DFT results

monoclinic Ca$_3$Mg$_7$Ag$_4$ (C2/m), point defect In$_{Mg}$ (site 2 of 4), 1 out of 21 by r2SCAN-L -> electronic density of states near the Fermi level (within about 0.4 eV) 0.525 states/eV per atom
tetragonal Ta$_2$VRh (P4$_2$/mmc), point defect W$_{Ta}$, 1 out of 16 by SG4 (remark: doubtful: it includes the strain energy of another functional's geometry) -> substitutional energy 0.40 eV
tetragonal TiRh$_2$Al (I4/mmm), neutral point defect V$_{Ti}$, periodic cell with 32 atoms by GGA-PBEsol -> electronic density of states near the Fermi level (within about 0.4 eV) 0.409 states/eV per atom
In2AsSb (I-42d), (110) surface, 13.4 Å film by MS-B86bl -> E$_{vac}$ − E$_{CBM}$ 4.00 eV
Ni3Sn-type MoRh$_3$ by MACE-MPA-0 (machine-learned potential) -> V/N 14.3 A^3/atom [measured: volume 14.02 Å³/atom (diffraction)]
tetragonal MoCoGa (I4mm), neutral point defect V$_{Ga}$, 27-atom cell, μ$_i$ = μ$_i$(pure element) by HSE (remark: doubtful: it includes the strain energy of another functional's geometry) -> ΔE$_f$ 1.27 eV
monoclinic ZrPS (C2/m), neutral point defect Zr$_{i}$, 30-atom cell, μ$_i$ = μ$_i$(pure element) by SOGGA (remark: doubtful: it includes the strain energy of another functional's geometry) -> ΔE$_f$ -0.05 eV
tetragonal SrMgZnGa$_2$ (I$\bar{4}$m2) by HSE -> calculated electronic band gap 0.00 eV
rhombohedral SrPuO$_4$(11$\bar{2}$0) surface (R$\bar{3}$m), film 5.8 angstroms in thickness by PBEsol+SOC (remark: doubtful: differences from other cells or methods may come from unequal k-meshes, smearings or other settings) -> surface energy 0.80 J/m²
Ta6InSn (Pm-3) by optB88-vdW -> V/N 18.8 A^3/atom
OsSbTe (P21/c) by PET-OMat-S (machine-learned potential) -> formation energy per atom -0.10 eV atom⁻¹
Cu2HgIn2S5 (Cm) by r²SCAN -> unit cell dimension a 20.69 Å, length of lattice vector b 3.967 Å, c lattice constant 5.593 Å, ρ 5.385 g/cm³, average distance from each atom to its closest neighbor 2.359 Å, conventional unit cell angle β 105.4 deg
AuAsTe, (010)-oriented slab, around 8 Å in thickness, indices relative to the ordered structure's axes by GGA-PBEsol -> unit cell dimension a 4.696 Å, length of lattice vector b 7.377 Å, average distance from each atom to its closest neighbor 2.591 Å, z$_{max}$ − z$_{min}$ of the atomic positions 6.549 Å
tetragonal Sc$_5$SiS$_4$(110) surface (I4/m), film 17.5 angstroms in thickness by HSE12s (remark: doubtful: it includes the strain energy of another functional's geometry) -> surface energy 0.86 J/m²
hexagonal Bi$_2$Ge$_3$O$_9$ (P6$_3$/m), point defect Zn$_{Bi}$, 1 out of 4 by LDA (remark: doubtful: the moment doesn't fit the electron count, so bands are partly filled on this k-mesh) -> calculated widest band gap in the vicinity of the Fermi level 3.342 eV, calculated HOMO-LUMO gap 0.000 eV
Sn$_2$PtS$_5$Se, neutral point defect V$_{Sn}$ (next to 6 S) in a sheet, periodic cell with 27 atoms by GGA-PBEsol (remark: doubtful) -> E$_{vac}$ − E$_{CBM}$ 4.61 eV
CsAlTe2 (I4/mcm), (100) surface, 4.5 Å film by HSE -> ionization potential 5.47 eV
tetragonal HfTiMoNi(110) surface (P4mm), film 6.7 angstroms in thickness by GGA-PBEsol -> surface energy 2.31 J/m²
BaSi2 (C2/m), (010) surface, 10.4 Å film by PET-MAD-S 1.6 (machine-learned potential) -> surface energy 0.70 J/m²
trigonal Sr$_3$As$_2$(0001) surface (P$\bar{3}$m1), film 13.5 angstroms in thickness by HSE -> E$_{vac}$ − E$_{CBM}$ 1.65 eV
tetragonal Ba$_2$Ag$_4$SbAs$_3$ (P$\bar{4}$m2) by r²SCAN -> unit cell dimension a 4.618 Å, c lattice constant 11.41 Å
tetragonal Au$_4$Ag$_3$Al (P4/mmm) by r2SCAN+D3(BJ) -> electronic density of states near the Fermi level (within about 0.4 eV) 0.259 states/eV per atom
Na2TiF6 (P-31m), S substituting for F, 1 in 18 by r²SCAN -> net spin magnetisation per cell 1 μ_B, largest on-site spin moment 0.661 μ_B
B1 SrO by DD-PBE0 -> calculated widest band gap in the vicinity of the Fermi level 5.549 eV, calculated HOMO-LUMO gap 5.549 eV [measured: band gap 5.8 eV]